- Sn2WMoS8 [P3m1]: r2SCAN+rVV10 V/N 20.3 A^3/atom
- GeSi5 [P3m1], -0.75% biaxial strain in the (0001) plane: PET-OMAD-S (machine-learned potential) V/N 20.2 A^3/atom
- SiSn [I212121]: MACE-MPA-0 (machine-learned potential) V/N 27.3 A^3/atom
- Cu2CdSnSTe3 [Cm], at 0.5 GPa: hybrid DFT (HSE06) V/N 27.7 A^3/atom
- AgZn2InO4 [I-42m]: DFT-PBEsol V/N 13.6 A^3/atom
- AlLa2 [P4/mmm]: AM05 V/N 29.1 A^3/atom
- stannite-type Cu2ZnGeS4: DFT (r2SCAN) V/N 18.5 A^3/atom
- SnTe3 [P4/mmm]: hybrid DFT (HSE06) V/N 31.8 A^3/atom
- Ba4SeTe3 [Pmmm]: DFT-PBEsol V/N 40.2 A^3/atom
- rutile SnO2 [P42/mnm], at 4.5 GPa: r2SCAN0 V/N 11.6 A^3/atom [measured: SnO2 (P42/mnm) at ambient pressure: volume = 11.91 Å³/atom (diffraction)]
- Ru3As7P5 [P1], +2% uniaxial strain along [010]: DFT-PBEsol V/N 17.5 A^3/atom
- Sr2AlSbO6 [I4/m]: hybrid DFT (HSE06) V/N 11.7 A^3/atom
- RaAuSF [P4/nmm]: DFT (r2SCAN) V/N 22.2 A^3/atom
- Fe6BSi2 [P-62m]: r2SCAN+rVV10 V/N 10.6 A^3/atom
- wurtzite BP, +1% biaxial strain in the (10-10) plane: r2SCAN+D3(BJ) V/N 11.7 A^3/atom [measured: unstrained BP (F-43m): volume = 11.77 Å³/atom (diffraction)]
- AlInO2 [I4mm], +1% uniaxial strain along [110]: DFT-PBEsol V/N 15.1 A^3/atom